Computed values

## SbB₅N₆ (space group R32, no. 155)
PBE+D3(BJ) results
cell volume per atom: 10.4 Å^3/atom

## Fe2CoPd (space group P4/mmm)
DFT-PBEsol results
cell volume per atom: 12.1 Å^3/atom

## lithium hafnate (space group C2/m, no. 12)
DFT-PBEsol results
cell volume per atom: 10.0 Å^3/atom

## V4AlN3 (space group P63/mmc)
PET-OMat-S (machine-learned potential) results
cell volume per atom: 10.3 Å^3/atom

## nickel(II) selenide (space group F-43m, no. 216)
DFT-PBEsol results
cell volume per atom: 18.1 Å^3/atom
expt.: NiSe (P63/mmc): volume = 15.51 Å³/atom (diffraction)

## rubidium potassium vanadium fluoride RbKVF₅ (space group C2/m, no. 12)
PBE+U results
cell volume per atom: 17.0 Å^3/atom

## Fe2PtNi (space group Pmmm)
DFT-r2SCAN results
cell volume per atom: 12.6 Å^3/atom

## cesium gold cadmium sulfide Cs₂Au₄CdS₄ (space group Ibam, no. 72)
DFT-PBE results
cell volume per atom: 29.1 Å^3/atom

## nickel palladium germanide NiPdGe₂ (space group P2₁/m, no. 11)
SevenNet-0 (machine-learned potential) results
cell volume per atom: 15.1 Å^3/atom

## CdZrNi2In (space group Cmmm)
DFT-PBEsol results
cell volume per atom: 16.6 Å^3/atom

## gallium(III) arsenide (space group P6₃/mmc, no. 194)
DFT-PBE results
cell volume per atom: 19.8 Å^3/atom
expt.: GaAs (F-43m): volume = 22.59 Å³/atom (diffraction)

## magnesium sulphide (space group P6₃mc, no. 186)
DFT-r2SCAN results
cell volume per atom: 22.6 Å^3/atom
expt.: MgS (Fm-3m): volume = 17.61 Å³/atom (diffraction)

## ZrGe₂SiO₈ (space group C2/m, no. 12)
DFT-PBEsol results
cell volume per atom: 9.8 Å^3/atom

## Cd₃Hg₃S₅Se (space group P3m1, no. 156), -3% biaxial strain in the (0001) plane
DFT-PBEsol results
cell volume per atom: 24.9 Å^3/atom

## lead silicide Pb₂Si (space group Imm2, no. 44), -1.5% uniaxial strain along [100]
DFT-r2SCAN results
cell volume per atom: 33.4 Å^3/atom

## tantalum niobium oxide TaNbO₄ (space group Pmmm, no. 47), -0.5% uniaxial strain along [010]
DFT-PBEsol results
cell volume per atom: 11.6 Å^3/atom

## W2Mo2Se7Te (space group P3m1), -4.5% biaxial strain in the (0001) plane
GFN1-xTB (tight binding) results
cell volume per atom: 17.7 Å^3/atom

## intermetallic Fe₃Ni₄ (space group C2/m, no. 12), -3% biaxial strain in the (100) plane
PET-OMat-S (machine-learned potential) results
cell volume per atom: 10.4 Å^3/atom

## lithium arsenide (space group Fm-3m, no. 225)
DFT (LDA) results
cell volume per atom: 13.6 Å^3/atom
expt.: Li3As (P63/mmc): volume = 16.27 Å³/atom (diffraction)

## intermetallic MnFePtNi₅ (space group Pmmm, no. 47)
SevenNet-0 (machine-learned potential) results
cell volume per atom: 11.8 Å^3/atom

## Sr2ZrSnO6 (space group I4/m), +1.5% biaxial strain in the (100) plane
MACE-MPA-0 (machine-learned potential) results
cell volume per atom: 14.3 Å^3/atom

## ZrAl2Sn (space group Pmm2), +1% uniaxial strain along [100]
PET-OMat-S (machine-learned potential) results
cell volume per atom: 20.5 Å^3/atom

## gold silicide Au₂Si (space group P6₃/mmc, no. 194)
PET-OMAD-S (machine-learned potential) results
remark: doubtful: it relaxed to a cell whose proportions differ from the given one's by over 8%
cell volume per atom: 16.5 Å^3/atom

## cubic hafnia
PET-OMat-S+D3(BJ) (machine-learned potential) results
cell volume per atom: 10.7 Å^3/atom
expt.: volume = 11.15 Å³/atom (diffraction)

## barium lead tin sulfide BaPbSn₂S₄ (space group C2/m, no. 12)
DFT-PBEsol results
cell volume per atom: 26.5 Å^3/atom

## nickel monosilicide (space group P4/mmm, no. 123)
DFT (LDA) results
cell volume per atom: 10.8 Å^3/atom
expt.: NiSi (Pnma): volume = 12.15 Å³/atom (diffraction)

## copper gallium indium oxide Cu₂GaInO₄ (space group P-3m1, no. 164)
SevenNet-0+D3(BJ) (machine-learned potential) results
cell volume per atom: 12.5 Å^3/atom

## Pb2Sn2SeSTe2 (space group Pm)
PET-OMAD-S (machine-learned potential) results
cell volume per atom: 29.0 Å^3/atom

## gold copper germanide AuCuGe₂ (space group P-3m1, no. 164), -1% biaxial strain in the (10-10) plane
PET-MAD-S 1.6 (machine-learned potential) results
cell volume per atom: 17.2 Å^3/atom

## cobalt nickel tin sulfide Co₂NiSn₂S₂ (space group C2/m, no. 12)
DFT-PBE results
cell volume per atom: 16.2 Å^3/atom

## magnesium sulfide MgS₂ (space group C2/m, no. 12)
MACE-MPA-0 (machine-learned potential) results
cell volume per atom: 20.6 Å^3/atom

## magnesium zinc telluride MgZnTe₂ (space group P3m1, no. 156)
DFT-PBE results
cell volume per atom: 32.0 Å^3/atom